DFT results

Within AM05, Eu (space group No. 229) is found to have a unit cell dimension a of 4.267 Å.

Experiment gives KI (Fm-3m) a zone-centre LO phonon of 139 cm⁻¹ (rock-salt, single crystal, from assignment of second-order Raman spectra). Within revPBE, KI (space group Fm-3m) is found to have a highest Γ-point phonon frequency including LO-TO splitting of 118 cm^-1 and a LO(Γ) frequency of 118 cm^-1.

In experiments on SbF3 (Ama2), the optical gap is 4.3 eV (UV-vis-NIR absorption edge). SbF3 (space group Ama2) was studied in HSE06 hybrid DFT, where its computed E_gap equals 5.76 eV.

Experimentally, CuInTe2 (I-42d) has a volume of 29.33 Å³/atom (diffraction). chalcopyrite CuInTe2 was studied in DFT (PBE), where its mean atomic volume equals 31.3 Å³/atom.

Measurements on Cs2AgF4 (Cmce) find a saturation moment per atom of 0.1286 μB (saturation magnetization). Cs2AgF4 (space group Cmce) was studied in r2SCANh, where its magnetic moment equals 0.14 μB/atom.

Within r2SCAN meta-GGA, Cs2ZnGe3Te8 (space group No. 19) is found to have a cohesive energy (E_c) of 2.84 eV per atom.

Within HSE06+D3, Cr2SiO4 (space group No. 70) (remark: D3 may have made this false) is found to have a computed E_gap of 3.94 eV.

sylvanite AgAuTe4 was studied in revTPSS, where its enthalpy of formation equals -0.02 eV per atom.

Ca4GdO(BO3)3 (space group No. 8) was studied in r2SCAN meta-GGA, where its cohesive energy (E_c) equals 6.49 eV per atom.

marcasite-type FeSe2 was studied in rVV10, where its isotropic shear modulus equals 83.6 GPa, its tensile modulus (isotropic) equals 200 GPa, its Poisson's ratio of a randomly oriented polycrystal equals 0.197, its single-crystal elastic constant C11 equals 200 GPa, its single-crystal elastic constant C12 equals 40.8 GPa and its single-crystal elastic constant C13 equals 76.7 GPa.

Experimentally, KIO3 (P1) has an optical gap of 4.02 eV (single crystal, 298 K, optical absorption edge). rhombohedral KIO3 (space group R3m) was studied in r2SCAN+rVV10, where its computed E_gap equals 2.76 eV.

Experiment gives GdPd3 (Pm-3m) a = 4.085 Å (304 K, X-ray diffraction). GdPd3 (space group No. 221) was studied in optB86b-vdW, where its unit cell dimension a equals 4.105 Å.